First-principles data

| formula | symmetry | theory | cell volume per atom [Å³ per atom] | experiment |
|---|---|---|---|---|
| orthorhombic AlGaSbAs | No. 65 | DFT-HSE06 | 27.3 | - |
| orthorhombic Mg2La3Au3Sn | No. 38 | MACE-MPA-0 (machine-learned potential) | 25.7 | - |
| Ca4BiTe2Br | Cccm | DFT-PBEsol | 31.1 | - |
| tetragonal HfPdCu | No. 123 | DFT-HSE06 | 16.1 | - |
| tetragonal SrPd2As4 | No. 139 | MACE-MPA-0 (machine-learned potential) | 23.9 | - |
| rhombohedral RhPt3Sb8 | No. 148 | SOGGA | 21.9 | - |
| orthorhombic AuSb | No. 62 | DFT-PBEsol | 21.8 | - |
| orthorhombic HfGaAlTl | No. 22 | DFT-r2SCAN | 18.9 | - |
| triclinic Zn4HgSeTe4 | No. 1 | DFT-r2SCAN | 28.6 | - |
| orthorhombic Pb2TeSe | No. 47 | GAM | 35.6 | - |
| triclinic AuGaBrI3 | No. 1 | PET-OMat-S+D3(BJ) (machine-learned potential) | 36.2 | - |
| monoclinic CsAg3Se2 | No. 12 | r²SCAN+rVV10 | 25.6 | volume 26.02 Å³/atom (diffraction) |
| K2Sb2SSe3 | P1 | PET-OMat-S (machine-learned potential) | 34.2 | - |
| 1T-ZrS2 | - | DFT (LDA) | 20.9 | - |
| Ba2Sr2SiGe | P-4m2 | DFT-PBEsol | 38.9 | - |
| Pb6Se5S | P-62m | DFT-r2SCAN | 29.4 | - |